[PBE] CrTaS4 (P-6m2), at the lattice parameters of CrTaSe4: average DOS within approximately ±0.2 eV of the Fermi level = 0.658 states/eV per atom, near-E_F spin polarization = 42.31 %, maximum local spin moment = 2.580 μ_B
[PBEsol] MoSn2 (P6222): heat of formation = 0.1 eV/atom
[r²SCAN+D3(BJ)] cubic perovskite CsPbBr3: hole conductivity effective mass (directional harmonic mean) = 0.162 m_0, VRH shear modulus G = 9.65 GPa, VRH Young's modulus = 25.29 GPa, elastic constant C11 = 53.16 GPa, elastic constant C12 = 6.76 GPa [measured: CsPbBr3 (Pnma): hole mass = 0.24 m_e (single crystal, angle-resolved photoelectron spectroscopy), Young's modulus = 15.8 GPa]
[SevenNet-0 (machine-learned potential)] LiRuIn2 (Fm-3m), biaxially strained by +4.5% in the (110) plane: ΔE vs. the undeformed cell = 19.68 meV per atom, average in-plane normal stress (+ tensile, − compressive) = 3.691 GPa
[r2SCAN] defect chalcopyrite HgGa2Se4 (I-4): atomic volume = 26 Å³ per atom
[HSE06@PBE] GaS, nanosheet, uniaxial ΔL/L_0 = +1.5% along the in-plane direction orthogonal to a shortest lattice vector: VBM depth below vacuum = 6.8 eV
[PBE] InTlNSb (P3m1) (remark: doubtful): ⟨v_F⟩ = 5.966 10⁵ m/s
[PET-OMAD-S (machine-learned potential)] rhombohedral SnTe: atomic volume = 31 Å³ per atom [measured: SnTe (Fm-3m): volume = 31.45 Å³/atom (diffraction)]
[PET-OMat-S+D3(BJ) (machine-learned potential)] B3 AlP: atomic volume = 20 Å³ per atom
[SevenNet-0 (machine-learned potential)] ordered PbZr0.5Ti0.5O3 (Pmm2), under biaxial strain of -2.25% in the (100) plane, other dimensions fixed: ΔE vs. the undeformed cell = 11.47 meV per atom, average in-plane normal stress (+ tensile, − compressive) = -6.412 GPa
[PBE+D3(BJ)] W2MoReS8 (P3m1), at 8 GPa: atomic volume = 16 Å³ per atom
[HSE06@PBE] ordered Hf0.25Zr0.75S2 (I-42m): theoretical VBM–CBM gap = 2.0 eV